First-principles data

When hexagonal GaAuS2 (P-6m2, hexagonal) is calculated with HSE03, the computed VBM–CBM gap is 0.0 eV.
When hexagonal Ge3Si (P6_3mc, hexagonal) (-2.4% biaxial strain in (0001), no Poisson relaxation) is calculated with GFN1-xTB (tight binding), the strain energy per atom is 16.40 meV atom⁻¹ and the direction-averaged in-plane stress σ_ip (positive for tension) is -4.913 GPa.
We ran GLLB-SC on ilmenite-type TiZnO3 (remark: doubtful) and found that its electron effective mass is 3.19 m0.
We ran SevenNet-l3i5 (machine-learned potential) on trigonal MoTiN2 (P-3m1, trigonal) and found that its G_H is 84.28 GPa, its Young's modulus (Voigt–Reuss–Hill average) is 228.9 GPa, its stiffness matrix element C11 is 379.9 GPa, its stiffness matrix element C12 is 222.8 GPa, its stiffness matrix element C13 is 160.6 GPa and its stiffness matrix element C33 is 583.0 GPa.
We ran r2SCAN on monoclinic V2TiWO8 (Pm, monoclinic) ([010], [001] shear strain component = +1.8%) and found that its density of states within about 0.4 eV of the Fermi energy is 0.296 states/eV per atom, its near-E_F spin polarization is 79.98 % and its maximum spin magnetic moment on a single atom is 1.637 μB.
When Ni (Fm-3m) is calculated with RPBE, the density of states within about 0.2 eV of the Fermi energy is 1.665 states/eV per atom, the Fermi velocity averaged over the Fermi surface is 2.806 10⁵ m/s, the near-E_F spin polarization is -80.29 % and the maximum spin magnetic moment on a single atom is 0.647 μB. In the lab, it shows an ordered moment of 0.6 μB (for Ni, reduced to saturation at 0 K).
When a free-standing 2D crystal of AlBSb2 is calculated with r2SCAN, the ionisation energy is 5.0 eV.
When Sn5S3Se7 (P3m1) (-1.5% biaxial strain in the (0001) plane) is calculated with rev-vdW-DF2, the atomic volume is 25 Å³/atom.
We ran MACE-MPA-0+D3(BJ) (machine-learned potential) on orthorhombic Sn2Cs2Br3I3 (Pmmm, orthorhombic) (remark: without LO-TO splitting) and found that its highest-frequency Γ mode without LO–TO splitting is 122 cm⁻¹.
We ran PET-MAD-S 1.6 (machine-learned potential) on a free-standing 2D crystal of GaSbSe3 and found that its formation energy per atom is -0.3 eV per atom.
When trigonal Al2GaAs3 (P3m1, trigonal) is calculated with PBEsol, the computed VBM–CBM gap is 1.1 eV.
When monoclinic Si3Ge3N8 (Pm, monoclinic) is calculated with PBE, the minimum first-shell distance around Si is 1.729 Å and the longest center-to-vertex distance in the Si coordination polyhedron is 1.781 Å.
When RbAlVO4 (Cm) is calculated with PBE+U, the maximum spin magnetic moment on a single atom is 0.950 μB.
When rhombohedral SrEuAsI (R3m, rhombohedral) is calculated with PBEsol, the atomic volume is 33 Å³/atom.
We ran r2SCAN on orthorhombic SnTiCaSrO6 (Pmm2, orthorhombic) and found that its atomic volume is 13 Å³/atom.
When GeSiO4 (P321) (P321 order with 62% unlike pairs) is calculated with PBEsol, the energy relative to the P63 ordering is -4.000 meV atom⁻¹.